DFT results

| crystal | space group | system | functional | remark | result | expt. |
|---|---|---|---|---|---|---|
| ScTiO3 | R-3 | - | r²SCAN+U | - | largest atomic magnetic moment 0.67 Bohr magnetons; saturation magnetisation μ_0M_s 0.00 T; energy by which FM order is favored over the best competing order -1 meV per magnetic atom | - |
| Ti7Ru4Os5Sb4 | R3m | - | r2SCAN | - | atomic volume 16.2 A^3/atom | - |
| FeCuAgO2ClF | P4/nmm | - | r²SCAN+U | - | ΔE_f -1.22 eV atom⁻¹ | - |
| FeCl2 | P-3m1 | - | r²SCAN+U+rVV10 | - | ΔE_f -1.22 eV atom⁻¹ | FeCl2 (lawrencite, R-3m): formation enthalpy -341.7 kJ/mol (298.15 K) |
| BiY2O5 | P21/c | - | r²SCAN+rVV10 | - | ΔE_f -2.93 eV atom⁻¹ | - |
| CuFe2SnC2O4F12 | C2/c | - | r²SCAN+rVV10 | - | ΔE_f -2.17 eV atom⁻¹ | - |
| AuSiNS | P21 | - | r²SCAN+rVV10 | - | atomic volume 15.3 A^3/atom | - |
| Mn3TiZrSi(10-10) surface | P63mc | - | r2SCAN | - | surface energy 2.04 J/m² | - |
| Zn4PF5 | P1 | - | r²SCAN+rVV10 | - | net magnetization 0.00 μB per atom | - |
| Mn3Ni2O8 | P43212 | - | r2SCAN | - | ΔE_f -1.70 eV atom⁻¹ | - |
| V2NbC | Cmcm | - | r2SCAN | - | modulus of rigidity 154 GPa; modulus of elasticity 384 GPa | - |
| VMgN2 | R-3m | double counting: following, bands: r2scan, kelvin: 600 | r²SCAN+DMFT at 600 K | - | percentage of magnetic-ion-derived states at the poorer edge of the DMFT gap E_g, reported as 0 if E_g is zero or set by a wide band 0.00 % | - |
| Sr5P2O2 | P42/mbc | - | r2SCAN | - | net magnetization 0.00 μB per atom | - |
| Sr10Ni5O19 | C2/m | (100) surface | r2SCAN | - | E_vac − E_F 3.51 eV | - |
| Al3CO2 | P3 | - | r²SCAN+rVV10 | the magnetic order is undecided | net magnetization 0.02 μB per atom | - |
| V3GaC2 | P63/mmc | - | r2SCAN | - | density 6.31 g/cc; E_hull (compound itself excluded from the hull) -4 meV per atom; cohesion energy 5.95 eV atom⁻¹; density of states at the Fermi level 0.57 per eV per atom | - |
| Sn2Ge | P42/ncm | - | r2SCAN | - | net magnetization 0.00 μB per atom | - |
| Ga2GeO5 | Cmcm | - | r2SCAN | - | density 5.67 g/cc; E_hull (compound itself excluded from the hull) 56 meV per atom; cohesion energy 4.90 eV atom⁻¹ | Ga2GeO5 (Pnnm): density 4.98 g/cm³ |
| Co6Ta6Si | R-3m | - | r2SCAN | - | modulus of rigidity 132 GPa; modulus of elasticity 338 GPa | - |
| AlV2Ti | F-43m | - | PBEsol | - | ΔE_f -0.12 eV atom⁻¹ | - |
| NiTe | P-3m1 | - | r²SCAN+rVV10 | - | atomic volume 21.9 A^3/atom | NiTe (P63/mmc): volume 18.15 Å³/atom (diffraction) |
| Mg2Y2BaC3 | Pm | - | r2SCAN | - | calculated band gap 0.00 eV | - |
| ZrSc3N | P63/mmc | - | r2SCAN | - | density 4.18 g/cc; E_hull (compound itself excluded from the hull) 34 meV per atom; cohesion energy 5.36 eV atom⁻¹; density of states at the Fermi level 0.55 per eV per atom | - |
| VY2LiN4 | C2 | without spin polarization | r2SCAN | - | density 4.82 g/cc; cohesion energy 5.54 eV atom⁻¹ | - |
| PdBaO2 | Pnma | - | an optimally tuned hybrid (PBE-based) | - | tuned short-range exact-exchange mixing parameter 24.3 %; Wannier function spread (tuning orbital) 1.26 Å² | - |
| Zn5Pd4IrMn2 | P4/mmm | - | r2SCAN | - | density 10.49 g/cc; E_hull (compound itself excluded from the hull) 9 meV per atom; cohesion energy 3.61 eV atom⁻¹; density of states at the Fermi level 0.27 per eV per atom | - |
| Au4NiS3 | P1 | - | r²SCAN+rVV10 | - | atomic volume 17.2 A^3/atom | - |
| NiAuO2(NO3) | P-1 | - | r²SCAN+rVV10 | - | net magnetization 0.00 μB per atom | - |
| RhBiO3 | R3c | - | r2SCAN | - | density 9.65 g/cc; E_hull (compound itself excluded from the hull) 37 meV per atom; cohesion energy 4.31 eV atom⁻¹ | - |
| NbGa2O5 | Cc | - | HSE06 | - | calculated min. direct gap 3.74 eV; density 5.50 g/cc | - |
| Co4H(221) surface | Pm-3m | - | r2SCAN | - | surface energy 2.26 J/m² | - |
| Cu3ZrO4 | P21/c | - | r2SCAN | - | density 6.09 g/cc; E_hull (compound itself excluded from the hull) 82 meV per atom; cohesion energy 5.30 eV atom⁻¹; density of states at the Fermi level 0.09 per eV per atom | - |